{"formula": "Si5N2Te2Cl10", "sg": "P1, triclinic", "xc": "r2SCAN+D4", "V/N [Å³/atom]": 29.6}
{"formula": "CsLiF2", "sg": "Fd-3m", "xc": "PBE", "V/N [Å³/atom]": 18.8, "experiment": "CsLiF2 (C2/c): volume 17.88 Å³/atom (diffraction)"}
{"formula": "tin dibromide", "sg": "P42/mnm, tetragonal", "xc": "r2SCAN+rVV10", "V/N [Å³/atom]": 35.8}
{"formula": "GdAu4Sn", "sg": "F-43m, cubic", "xc": "r2SCAN", "V/N [Å³/atom]": 20.8}
{"formula": "CPNBr2", "sg": "P21", "xc": "r2SCAN+D4", "V/N [Å³/atom]": 25.9}
{"formula": "Li2VCl4", "sg": "Cmmm, orthorhombic", "xc": "PBE", "V/N [Å³/atom]": 19.7}
{"formula": "CsCl-type VMn", "xc": "r2SCAN+rVV10", "V/N [Å³/atom]": 12.9, "experiment": "volume 12.19 Å³/atom (diffraction)"}
{"formula": "Os2Si3C", "sg": "I-4m2, tetragonal", "xc": "r2SCAN", "V/N [Å³/atom]": 12.1}
{"formula": "BaSbO2Cl", "sg": "Cmcm, orthorhombic", "xc": "optB86b-vdW", "V/N [Å³/atom]": 20.7, "experiment": "volume 20.63 Å³/atom (diffraction)"}
{"formula": "Th2AsON", "sg": "Cmme, orthorhombic", "xc": "HSE06", "V/N [Å³/atom]": 19.5}
{"formula": "Sr2CaMgSn2", "sg": "P21/m, monoclinic", "xc": "HSE06", "V/N [Å³/atom]": 32.5}
{"formula": "DyIr2AlSi", "sg": "P4/nmm, tetragonal", "xc": "PBE", "V/N [Å³/atom]": 17.3}
{"formula": "Ra2NdBiO6", "sg": "R-3m", "xc": "r2SCAN", "V/N [Å³/atom]": 18.3}
{"formula": "Ba3BeSe4", "sg": "I-43m", "xc": "r2SCAN+rVV10", "V/N [Å³/atom]": 28.6}
{"formula": "TiReB4", "sg": "P63mc, hexagonal", "xc": "PBE", "V/N [Å³/atom]": 9.0}
{"formula": "barium cerium oxide", "sg": "R-3c, rhombohedral", "case": "spin-restricted", "xc": "r2SCAN", "V/N [Å³/atom]": 18.6, "experiment": "BaCeO3 (Pnma): volume 17.02 Å³/atom (298 K, diffraction)"}